First-principles data

According to r2SCAN meta-GGA, tetragonal InV₂O₄ in I4₁/amd, No. 141 has a magnetic moment per atom of 0.00 μ_B/atom.
At the r2SCAN meta-GGA level, orthorhombic MnFeB₂ in Pmc2₁, No. 26 shows a magnetic moment per atom of 1.09 μ_B/atom. In the lab, MnFeB2 (alloy, Pnma) shows a saturation moment per atom of 0.6816 μB (magnetometry).
At the r2SCAN+U level, orthorhombic PtTiCl₆ in Fdd2, No. 43 shows a magnetic moment per atom of 0.00 μ_B/atom.
At the r2SCAN meta-GGA level, monoclinic KSi₈As₃ in C2/m, No. 12 shows a magnetic moment per atom of 0.00 μ_B/atom.
At the HSE06 hybrid DFT level, tetragonal SrLaMgPN₄ in I4̄, No. 82 shows a magnetic moment per atom of 0.00 μ_B/atom.
At the r2SCAN+rVV10 level, rhombohedral LiBiTeSe in R3m, No. 160 shows a magnetic moment per atom of 0.00 μ_B/atom.
At the r2SCAN meta-GGA level, Hf23Ti8MoO64 in Cm (remark: the magnetic order is undecided) shows a magnetic moment per atom of 0.02 μ_B/atom.
At the r2SCAN+rVV10 level, Zr5Pb3 in P63/mcm shows a magnetic moment per atom of 0.00 μ_B/atom.
According to r2SCAN meta-GGA, Tm2O2Se in P-3m1 (remark: 4f moments left out) has a magnetic moment per atom of 0.00 μ_B/atom.
According to r2SCAN+D4, rhombohedral Al₂SbSe in R3m, No. 160 has a magnetic moment per atom of 0.00 μ_B/atom.
At the r2SCAN meta-GGA level, ZnRh2Se4 in Fd-3m shows a magnetic moment per atom of 0.00 μ_B/atom.
According to r2SCAN meta-GGA, tetragonal Rh₂TiSn in P4/mmm, No. 123 has a magnetic moment per atom of 0.00 μ_B/atom.